When RuCo4Ni5 [P3m1] is calculated with PET-OMat-S (machine-learned potential), the volume is 11.2 Å^3/atom. We ran HSE06+D3(BJ) on Y2CI2 [P-3m1] and found that its volume is 25.5 Å^3/atom. When Br3F [Cmc21] is calculated with rev-vdW-DF2, the volume is 27.1 Å^3/atom. As measured, unstrained Cr5B3 (I4/mcm) has a volume of 9.18 Å³/atom (diffraction). When Cr5B3 [I4/mcm] ((001) biaxial strain, ε = +0.75%) is calculated with r2SCAN meta-GGA, the volume is 9.1 Å^3/atom. When Ni4AgSn2Sb [I4/mmm] is calculated with r2SCAN meta-GGA, the volume is 17.1 Å^3/atom. We ran CHGNet 0.3.0 (machine-learned potential) on ordered Sn0.5Si0.5O2 [P312] ((0001) biaxial strain, ε = -3%) and found that its volume is 19.0 Å^3/atom. When unstrained SrO (Fm-3m) is measured, the volume is 17.01 Å³/atom (diffraction). When rock-salt strontium monoxide [Fm-3m] ((110) biaxial strain, ε = +1%) is calculated with HSE06 hybrid DFT, the volume is 17.5 Å^3/atom. When LiCu2TaSeS3 [Imm2] is calculated with r2SCAN meta-GGA, the volume is 23.3 Å^3/atom. We ran DFT (PBEsol) on tantalum monophosphide [I4_1md] and found that its volume is 15.5 Å^3/atom. We ran DFT (PBEsol) on Pt5AgP [P4/mmm] and found that its volume is 15.2 Å^3/atom. We ran HSE06 hybrid DFT on V6MnCo [Cmmm] and found that its volume is 12.0 Å^3/atom. Measurements on unstrained C4H10N2O4 (Pccn) find a volume of 8.60 Å³/atom (293 K, diffraction). When C4H10N2O4 [Pccn] ((010) biaxial strain, ε = +1%) is calculated with PET-MAD-S 1.6+D3(BJ) (machine-learned potential), the volume is 8.5 Å^3/atom. When Ga2InPAs2 [P3m1] is calculated with HSE06 hybrid DFT, the volume is 23.8 Å^3/atom. We ran r²SCAN+SOC on Ba3Sr3SnPb2Ge3 [C2] and found that its volume is 34.8 Å^3/atom. We ran HSE06 hybrid DFT on Na2HgSnSe4 [I-42m] and found that its volume is 25.9 Å^3/atom. When Pb3Ge2Sn [I-4m2] ((001) biaxial strain, ε = -1.5%) is calculated with DFT (PBEsol), the volume is 33.3 Å^3/atom. We ran r2SCAN meta-GGA on NbVMo4 [P21/m] (-1.2% biaxial strain in the (001) plane) and found that its volume is 15.4 Å^3/atom. When InGa5PSb5 [P3m1] is calculated with DFT (PBEsol), the volume is 28.1 Å^3/atom. When Mg2Hg3Zn2S7 [R3m] is calculated with HSE06 hybrid DFT, the volume is 23.3 Å^3/atom. We ran EAM (force field) on Zr4Co [Ibam] and found that its volume is 20.3 Å^3/atom. We ran MACE-MPA-0 (machine-learned potential) on Cu2Ag7 [P-31m] and found that its volume is 16.8 Å^3/atom. We ran r2SCAN meta-GGA on Pd6AuCu2Sn3 [Pmmm] (-2.25% biaxial strain in the (010) plane) and found that its volume is 15.6 Å^3/atom. We ran r2SCAN meta-GGA on Li2MnSnSe4 [I-4] and found that its volume is 25.5 Å^3/atom. When Pb5SnS3Te3 [P3m1] (under uniaxial strain of -1.2% in the [0001] direction) is calculated with PET-OMAD-S (machine-learned potential), the volume is 28.9 Å^3/atom.